We ran r2SCAN meta-GGA on GaAuSr (space group Imm2, no. 44) and found that its nearest neighbours (Au–Ga) is 2.68 Å, its nearest neighbours (Sr–Ga) is 3.20 Å and its nearest neighbours (Sr–Au) is 3.23 Å.

We ran r2SCAN meta-GGA on Y5Au4Ga (space group P4/mmm) and found that its mean Bader charge (Y) is 1.69 e, its mean Bader charge (Au) is -1.74 e and its mean Bader charge (Ga) is -1.47 e.

When BaF₄ (space group P2₁/m, no. 11) is calculated with r2SCAN shifted to the HSE06 gap, the calculated onset above band gap is 0.00 eV, the onset of direct absorption at 10 per μm is 3.13 eV, the direct absorption at 589 nm is 0.00 per μm and the efficiency of an ideal solar cell 0.5 μm thick by direct absorption is 3.2 %.

We ran r2SCAN+U on Rb2NaUCl6 (space group P21/c) and found that its volume is 31 Å³ per atom.

We ran r2SCAN meta-GGA on ZrF₄·3H₂O (space group P1̄, no. 2) and found that its r2SCAN gap without the coupling is 6.19 eV.

When InZnPd₆Ba₂ (space group R3̄, no. 148) is calculated with r2SCAN meta-GGA, the bulk modulus is 78 GPa.

We ran HSE06 hybrid DFT on CuLa₂Te₄ (space group P2₁/m, no. 11) and found that its calculated band gap is 0.0 eV.

We ran r2SCAN+rVV10 on GeTe (space group Pmmn) and found that its elastic constant (C44) is 22.3 GPa, its elastic constant (C55) is 40.8 GPa and its elastic constant (C66) is 28.6 GPa.

When Y4Ga2O9 (space group Pbcn) is calculated with HSE06 hybrid DFT, the calculated band gap is 5.2 eV.

We ran r2SCAN meta-GGA on OsTb₃O₇ (space group Cmcm, no. 63) and found that its elastic constant (C44) is 75.8 GPa, its elastic constant (C55) is 105 GPa and its elastic constant (C66) is 92.1 GPa.

When AuPd₄La₂Si₃ (space group P4̄m2, no. 115) is calculated with r2SCAN meta-GGA, the states at the Fermi level per eV per atom of its element (La 5d) is 0.75, the states at the Fermi level per eV per atom of its element (La 4f) is 0.084, the states at the Fermi level per eV per atom of its element (Pd 4d) is 0.28, the states at the Fermi level per eV per atom of its element (Au 5d) is 0.15 and the states at the Fermi level per eV per atom of its element (Si 3p) is 0.62.

When CoNaKBr₄ (space group P2₁/m, no. 11) is calculated with r2SCAN+U+rVV10, the hole mass (along b) is 3.7 m_e, the hole mass (at 8° from the normal to the bc plane) is 6.6 m_e and the hole mass (at 8° from c) is 25 m_e.

When C₆H₁₅ClN₂O (space group P2₁, no. 4) is calculated with r2SCAN+rVV10, the electrons per atom (filled shells, C 2p) is 2.8, the band centre from the valence band top (filled shells, C 2p) is -4.24 eV, the electrons per atom (filled shells, H 1s) is 0.6, the band centre from the valence band top (filled shells, H 1s) is -4.98 eV, the electrons per atom (filled shells, O 2p) is 4.7 and the band centre from the valence band top (filled shells, O 2p) is -2.85 eV.

When In₃Ba (space group Cmcm, no. 63) is calculated with r2SCAN meta-GGA, the mean Bader basin volume (Ba) is 29.1 Å³ and the mean Bader basin volume (In) is 31.6 Å³.

We ran r2SCAN+rVV10 on Cu₂BaGeSe₄ (space group I222, no. 23) and found that its distance to the next valence band is 1.30 eV.

When AgCuY₄ (space group P4/mmm, no. 123) is calculated with r2SCAN meta-GGA, the absorption of a small sphere in water (400 to 700 nm) is 25 μm²/μm³ and the absorption of a small sphere in water (700 to 1350 nm) is 6.2 μm²/μm³.

When C₂₉H₂₀CoN₂O₃P (space group C2, no. 5) is calculated with r2SCAN+rVV10, the volume is 11 Å³ per atom.

When Pt₃Pd₂Y (space group P6/mmm, no. 191) is calculated with r2SCAN meta-GGA, the permittivity at 633 nm (ε1) is -9.9 and the permittivity at 633 nm (ε2) is 21.

When Ba6S5I (space group C2/m) is calculated with r2SCAN+rVV10, the nearest neighbours (Ba–S) is 3.04 Å and the nearest neighbours (Ba–I) is 3.43 Å.

When C₃H₆NNaO₄ (space group P2₁/c, no. 14) is calculated with r2SCAN+rVV10, the electrons per atom (filled shells, H 1s) is 0.5 and the band centre from the valence band top (filled shells, H 1s) is -5.30 eV.

When Ga₃Ir₄MgSr₂ (space group P4̄m2, no. 115) is calculated with r2SCAN meta-GGA, the absorption of a small sphere in water (400 to 700 nm) is 16 μm²/μm³ and the absorption of a small sphere in water (700 to 1350 nm) is 5.8 μm²/μm³.

We ran r2SCAN meta-GGA on KNbO₈P₂ (space group P2₁/c, no. 14) and found that its electron density of states mass is 9.9 m_e, its effective density of conduction states at 300 K is 7.8e+20 per cm³, its distance to the next conduction band is 0.00 eV, its hole mass is 17 m_e, its hole density of states mass is 16 m_e and its effective density of valence states at 300 K is 1.6e+21 per cm³.

We ran r2SCAN meta-GGA on the 193Ir Mössbauer spectrum of EuIrAl4Si2 (space group P4/mmm) and found that its isomer shift against Ir metal (Ir) is 1.15 mm/s.

When NiCo₃ (space group Pmm2, no. 25) is calculated with r2SCAN meta-GGA, the mean Bader basin volume (Co) is 10.5 Å³ and the mean Bader basin volume (Ni) is 10.8 Å³.

We ran r2SCAN+rVV10 on Fr2KInAs2 (space group Ibam) and found that its mean Bader charge (Fr) is 0.69 e, its mean Bader charge (K) is 0.72 e, its mean Bader charge (In) is 0.64 e and its mean Bader charge (As) is -1.37 e.

We ran r2SCAN+rVV10 shifted to the HSE06 gap on Rb3Np2PuSe6 (space group C2/m) and found that its refractive index at long wavelengths is 2.37, its electronic permittivity is 5.61, its refractive index at 589 nm is 2.44, its birefringence at long wavelengths is 0.382, its birefringence at 589 nm is 0.512 and its onset of direct absorption at 1 per μm is 1.80 eV.

We ran r2SCAN+rVV10 on ZnNaCl₃ (space group C2/c, no. 15) and found that its hole mass (along a) is 5.2 m_e, its hole mass (along b) is 12 m_e and its hole mass (normal to the ab plane) is 24 m_e.

We ran r2SCAN meta-GGA on SnPtSb (space group P2/m, no. 10) and found that its permittivity at 633 nm (ε1) is 5.8 and its permittivity at 633 nm (ε2) is 19.

When Al₈Ga₂Pd₃ (space group Cmmm, no. 65) is calculated with r2SCAN meta-GGA, the wavelength (dip in reflectance) is 720 nm and the reflectance (dip in reflectance) is 55 %.

We ran r2SCAN meta-GGA on Ni₅Nb₂Te₆ (space group P1̄, no. 2) and found that its mean Bader basin volume (Ni) is 12.7 Å³, its mean Bader basin volume (Nb) is 14.4 Å³ and its mean Bader basin volume (Te) is 32.9 Å³.

When SnCdAg₂S₄ (space group I4̄2m, no. 121) is calculated with r2SCAN+rVV10, the distance to the next valence band is 0.00 eV.

When sodium ditellurite (space group C2/c, no. 15) is calculated with r2SCAN meta-GGA, the volume is 15 Å³ per atom. In experiments on it, the volume is 15.02 Å³/atom (diffraction).